DFT results

Compound; Space group; Case; measured; Theory; Result
Ni1 O4 W1; P2_1/c, #14; -; Ni1 O4 W1 (P2/c): formation enthalpy -270.9 kcal/mol, or -1.958 eV/atom (298 K); r²SCAN+U; ΔEf -1.9 eV atom⁻¹
F1 Lu1 O1; P4/nmm, #129; -; -; hybrid DFT (HSE06); theoretical bandgap energy 6.3 eV
Ac2NiO4; Immm; -; -; r²SCAN+U+rVV10; theoretical direct band gap 1.70 eV
Mg3Co4Ge4; Immm; double counting: fixed, kelvin: 600; -; PBEsol+DMFT at 600 K with a fixed double counting; magnetic-ion share of the DMFT DOS at the gap edge where that share is smaller (0 if gapless or if a wide band sets the gap) 0.0 %
Cu2 Eu1 Li1 P2; P-3m1, #164; -; -; DFT (r2SCAN); ΔEf -0.8 eV atom⁻¹
Pb(OH)3; R3; -; -; DFT (r2SCAN); theoretical bandgap energy 2.5 eV
CsTaB2O6; Cm; -; CsTaB2O6 (Pmn21): volume 14.41 Å³/atom (diffraction); r²SCAN+rVV10; V/N 15 Å^3/atom
F3 Nb1 Tl1; Pm-3m, #221; -; -; DFT (r2SCAN); "maximum on-site magnetic moment 1.46 μ_B; magnetic polarization J 0.00 T; magnitude of the spin polarisation P at the Fermi energy 0.0 %; energy of the lowest non-ferromagnetic order relative to the ferromagnetic state -13 meV per magnetic atom"